First-principles data

## TiSiO4 in P63mc, neutral O vacancy (site 1 of 2), 36-atom cell, from the pure elements
SevenNet-l3i5 (machine-learned potential) results
defect formation energy: 5.59 eV

## Cu2Pd3 in No. 123, (101) surface plane, 10.8 Å thin film
EAM (force field) results
surface energy: 1.76 J/m²

## Sn3Zr2Se10 in No. 12
PBEsol0 results
computed widest gap near the Fermi level: 1.733 eV
computed gap between filled and empty levels: 1.733 eV

## ThBaSb2 in No. 166, (11-20) surface plane, 6.9 Å thin film
r2SCAN results
mean distance to the nearest neighbour: 3.183 Å
distance between the film's outermost nuclei: 4.937 Å
shortest distance between two atoms: 3.052 Å

## ordered Sr0.2Ca0.8O in No. 12, (010) surface plane, 6.8 Å thin film
HSE06 results
surface energy: 1.42 J/m²

## MgLaCuP2 in P3m1
r2SCAN results
volume: 20.6 Å³ per atom

## InZnMoF6 in No. 149, (11-20) surface plane, 8.2 Å thin film
PBEsol results
ionization potential: 4.64 eV

## TiIrGe in P-62m
PET-MAD-S 1.6 (machine-learned potential) results
energy of formation: -0.78 eV per atom

## MgGa2, (0001) film, about 10 Å thick, with Al for the outermost Ga
PBEsol results
remark: doubtful
density of states within about 0.2 eV of the Fermi level: 0.462 states/eV per atom

## Zr3S5Te in P31m, sheet, 1 layer
PET-MAD-S 1.6+D3(BJ) (machine-learned potential) results
energy of formation: -1.67 eV per atom

## PbGeTeO6 in No. 149, (11-20) surface plane, 5.1 Å thin film
LDA results
ionization potential: 6.65 eV

## AlPd2 in No. 139
r²SCAN+rVV10 results
volume: 14.2 Å³ per atom

## Ni3Co3Nb5Ti in No. 44
PBEsol results
density of states within about 0.4 eV of the Fermi level: 1.016 states/eV per atom

## SnCd2SiO6 in No. 146, Ga replacing Sn (GaSn), on 1 of 4 sublattice sites
r²SCAN+D3(BJ) results
net spin moment of the cell: 1 μB
largest spin moment on one atom: 0.109 μB

## ZnRhZrMg in No. 216
HSE06 results
density of states within about 0.4 eV of the Fermi level: 0.515 states/eV per atom

## ZnNiHfMg in No. 216, Cd replacing Mg (CdMg), on 1 of 8 sublattice sites
r2SCAN results
lattice constant a: 6.313 Å
mean distance from the doped site to its 8 nearest neighbours: 2.767 Å
change in volume per atom: 0.115 %

## GaLa2Te in No. 63, (001) surface plane, 4.4 Å thin film
r2SCAN results
density of states within about 0.2 eV of the Fermi level: 0.578 states/eV per atom

## Bi3Sr3BaLiO12 in No. 166
r²SCAN0 results
computed band gap: 3.09 eV

## ScGa5N6 in No. 12
PET-MAD-S 1.6 (machine-learned potential) results
shear modulus (Hill average): 138.8 GPa
Young's modulus (Hill average): 350.3 GPa
highest zone-centre vibration of the computed cell: 690.2 cm⁻¹
Poisson's ratio (Hill average): 0.262
longitudinal speed of sound in a polycrystal: 7.928 km/s
transverse speed of sound in a polycrystal: 4.502 km/s

## GaZn4Pt5 in No. 123, (101) surface plane, 11.2 Å thin film
vdW-DF2 results
remark: doubtful: it includes the strain energy of another functional's geometry
surface energy: 0.63 J/m²

## SnAg3La4 in No. 139, Al replacing Sn (AlSn), on 1 of 4 sublattice sites
PBEsol results
density of states within about 0.4 eV of the Fermi level: 1.036 states/eV per atom

## InAl3Zn4N4O4 in No. 1
r2SCAN results
volume: 11.7 Å³ per atom

## La2Ir3PtSn4 in P-4m2, neutral Sn vacancy (site 3 of 3), 30-atom cell
PBEsol results
density of states within about 0.4 eV of the Fermi level: 0.648 states/eV per atom

## Pd2PtSc5 in No. 69, neutral antisite Sc on the Pt sublattice (ScPt), 32-atom simulation cell
PBEsol results
remark: doubtful: it relaxed to a cell whose proportions differ from the given one's by over 8%
density of states within about 0.4 eV of the Fermi level: 1.151 states/eV per atom

## In2ZnMg6 in No. 189, Cd replacing Mg (CdMg) (12-fold site), on 1 of 18 sublattice sites
r2SCAN results
density of states within about 0.4 eV of the Fermi level: 0.366 states/eV per atom

## GaZn2PN4 in No. 82, (100) surface plane, 4.5 Å thin film
HSE06 results
electron affinity: 4.33 eV

## ZnSrO2 in No. 166
DD-RSH-CAM results
computed band gap: 5.37 eV
experimental value: ZnSrO2 (Pnma): band gap = 3.95 eV (nanostructure, optical absorption edge)

## TeSe2 in C2, sheet, 3 layers
HSE06+D3 results
computed band gap: 1.99 eV

## W2NbTaS8 in No. 156
HISS results
density of states within about 0.4 eV of the Fermi level: 0.288 states/eV per atom

## Cr6MnFe in P4/mmm, Ni substituting for Fe, 1 in 4
PBEsol results
remark: doubtful
density of states within about 0.4 eV of the Fermi level: 1.175 states/eV per atom
spin polarisation near the Fermi level: 21.24 %
net spin moment of the cell: 8.558 μB
largest spin moment on one atom: 1.260 μB

## Bi4Sc2Ba3 in No. 12
r2SCAN results
mean distance from Sc to its 4 nearest neighbours: 2.952 Å

## CuO in No. 131, vanadium replacing Cu, on 1 of 16 sublattice sites
PBEsol results
density of states within about 0.4 eV of the Fermi level: 0.611 states/eV per atom
spin polarisation near the Fermi level: 5.17 %
net spin moment of the cell: 1.533 μB
largest spin moment on one atom: 1.115 μB